Calculated properties

HSE06 predicts that the point defect Ge_Te in chalcopyrite CuAlTe2 (1/16 substitution) has a calculated largest energy gap near the Fermi level of 1.447 eV and a calculated energy gap between occupied and unoccupied states of 0.095 eV. Measurements on undoped CuAlTe2 (I-42d) find a band gap of 2.06 eV.
HSE03 predicts that rhombohedral CdZn3Sn2O8 in R-3m, No. 166 has a calculated largest energy gap near the Fermi level of 1.772 eV and a calculated energy gap between occupied and unoccupied states of 1.772 eV.
r²SCAN+D3(BJ)-ATM gives the point defect Ba_Cs in cubic Cs2ThCl6 in Fm-3m, No. 225 (1/8 substitution) a calculated largest energy gap near the Fermi level of 5.476 eV and a calculated energy gap between occupied and unoccupied states of 0.000 eV.
evGW0@r²SCAN gives the point defect P_Al^{×} (site 2 of 2) in rhombohedral Ga4Al2N5P in R3, No. 146 (24 atoms/cell) a calculated largest energy gap near the Fermi level of 1.485 eV and a calculated energy gap between occupied and unoccupied states of 1.485 eV.